Ta$_2$CrIr (space group P4/mmm, No. 123) (at 8 GPa) was studied in MACE-MPA-0 (machine-learned potential), where its volume equals 14.9 A^3/atom.
V$_8$Pd (space group I4/mmm, No. 139) (at 3 GPa) was studied in TM, where its volume equals 13.2 A^3/atom.
beryllium selenide (BeSe) (space group P4/nmm, No. 129) (-0.5% [100] uniaxial strain) was studied in HSE06+D3, where its volume equals 18.6 A^3/atom.
Experimentally, Mg2SiO4 (Pnma) at ambient pressure has a volume of 10.31 Å³/atom (77 K, diffraction). Mg2SiO4 (space group I-42d) (at 3 GPa) was studied in GGA-PBEsol, where its volume equals 10.6 A^3/atom.
Within GGA-PBEsol, Au$_2$In$_2$SeS$_3$ (space group Cm, No. 8) is found to have a volume of 25.9 A^3/atom.
Zr$_2$RuSi$_2$ (space group Immm, No. 71) (-0.5% [001] uniaxial strain) was studied in GGA-PBEsol, where its volume equals 16.4 A^3/atom.
InGa$_3$PAs$_3$ (space group Pmm2, No. 25) was studied in PET-MAD-S 1.6 (machine-learned potential), where its volume equals 23.5 A^3/atom.
Within revTPSS, zinc metagermanate (ZnGeO$_3$) (space group Amm2, No. 38) is found to have a volume of 14.7 A^3/atom.
Within GGA-PBEsol, Cs$_2$ZnSi (space group Cmcm, No. 63) is found to have a volume of 36.0 A^3/atom.
As measured, Rb2PtC2 (P-3m1) has a volume of 26.08 Å³/atom (diffraction). Rb$_2$PtC$_2$ (space group P-3m1, No. 164) was studied in GGA-PBEsol, where its volume equals 25.6 A^3/atom.
InGaY$_2$N$_4$ (space group R3m, No. 160) was studied in r²SCAN, where its volume equals 15.9 A^3/atom.
Within rev-vdW-DF2, Ba2SrSc (space group P4mm) is found to have a volume of 46.4 A^3/atom.
Within GGA-PBEsol, Sc$_3$AgAl$_3$Ge$_2$ (space group P-62m, No. 189) is found to have a volume of 17.6 A^3/atom.
LaCuSb2 (space group P4/nmm) was studied in PET-MAD-S 1.6 (machine-learned potential), where its volume equals 25.0 A^3/atom.
Within r²SCAN, K$_3$Na$_6$AsP$_2$ (space group Immm, No. 71) is found to have a volume of 23.6 A^3/atom.
Within r²SCAN, Cs$_2$AgRhCl$_6$ (space group Fm-3m, No. 225) is found to have a volume of 26.4 A^3/atom.
Ra$_2$Mg$_4$Se$_3$S$_3$ (space group C2, No. 5) was studied in r²SCAN, where its volume equals 25.6 A^3/atom.
Within OFR2, HfAs (space group R3m) is found to have a volume of 19.4 A^3/atom.
Within GGA-PBEsol, CrGa$_2$ (space group P6/mmm, No. 191) is found to have a volume of 14.5 A^3/atom.
Within r²SCAN, Au3SnSb2 (space group I4/mmm) is found to have a volume of 23.2 A^3/atom.
Within PET-MAD-S 1.6+D3(BJ) (machine-learned potential), Mg2NbN3 (space group C2/c) is found to have a volume of 12.1 A^3/atom.
Mg$_4$SSe$_3$ (space group Pm-3m, No. 221) (at 12 GPa) was studied in r²SCAN, where its volume equals 17.3 A^3/atom.
rubidium azide (RbN$_3$) (space group R-3m, No. 166) was studied in PBEsol+D3(BJ), where its volume equals 22.0 A^3/atom.
Within GFN1-xTB (tight binding), Si$_4$CGe$_3$ (space group Amm2, No. 38) is found to have a volume of 20.2 A^3/atom.
Within HSE06+D3(BJ), MoWS$_2$Se$_2$ (space group Cm, No. 8) is found to have a volume of 17.8 A^3/atom.
NbRuIrMo (space group Pmmm, No. 47) was studied in SevenNet-l3i5 (machine-learned potential), where its volume equals 15.7 A^3/atom.
Within r²SCAN+D4, Ba$_4$SrAu$_2$S$_8$ (space group I4/mmm, No. 139) is found to have a volume of 26.9 A^3/atom.
In$_2$Ga$_3$P$_2$As$_3$ (space group Imm2, No. 44) (+2% equibiaxial strain in (001)) was studied in GGA-PBEsol, where its volume equals 24.1 A^3/atom.
Au$_2$AgIn (space group I-4m2, No. 119) was studied in r²SCAN, where its volume equals 18.4 A^3/atom.
LaSc$_2$Ga$_3$ (space group P4/mmm, No. 123) (-0.8% equibiaxial strain in (001)) was studied in rev-vdW-DF2, where its volume equals 20.7 A^3/atom.
Within HSE06, CaYIr$_2$Rh$_2$ (space group Imm2, No. 44) is found to have a volume of 17.5 A^3/atom.
Ba$_2$ScAgO$_4$ (space group P4/mmm, No. 123) was studied in WC, where its volume equals 17.6 A^3/atom.